| Compound | Symmetry | Case | experimental value | Method | Result |
|---|---|---|---|---|---|
| Ti6CN5 | No. 12 | +3% biaxial strain in the (001) plane | - | DFT (PBE) | maximum first-shell N–neighbour separation r_max 2.217 Å; out-of-plane strain normal to (001) -1.587 % |
| Ba2YNbO6 | Fm-3m | +1% biaxial strain in the (111) plane | unstrained Ba2YNbO6 (Fm-3m): band gap 3.8 eV (powder, diffuse reflectance) | DFT (PBEsol) | computed electronic band gap 2.93 eV |
| MoWS3Te | No. 156 | - | - | PBE+D3(BJ) | a 3.230 Å; lattice parameter c 12.52 Å; crystallographic density Dx 7.393 g cm⁻³; mean nearest-neighbour (NN) spacing 2.461 Å; shortest bond length from Mo to its first coordination sphere 2.397 Å; maximum first-shell Mo–neighbour separation r_max 2.702 Å |
| GeZrO4 | No. 65 | - | - | DFT (PBEsol) | static εr 24.4 |
| SnSi7 | Amm2 | -2% biaxial strain in the (001) plane | - | PBEsol0 | computed lowest direct bandgap 1.607 eV |
| SiGe | No. 164 | - | Si0.5Ge0.5 (alloy, amorphous): optical gap 1.43 eV (film, hydrogenated a-Si,Ge:H, about 50 at.% Ge, magnetron sputtered, Tauc plot) | PBE0@PBE | computed electronic band gap 1.32 eV |
| intermetallic RuNiCo2 | No. 123 | at 6 GPa | - | revPBE | electronic DOS in a window of about ±0.2 eV centered on the Fermi energy 1.597 states/eV per atom; spin polarization ratio near the Fermi energy -7.14 %; largest on-site spin moment 1.619 μB |
| strontium scandium titanium oxide SrSc2TiO6 | No. 155 | - | - | DFT (PBEsol) | crystallographic density Dx 4.283 g cm⁻³; mean nearest-neighbour (NN) spacing 1.961 Å; a 5.541 Å; lattice parameter c 14.06 Å; mean distance between the scandium site and the 6 closest atoms 2.110 Å |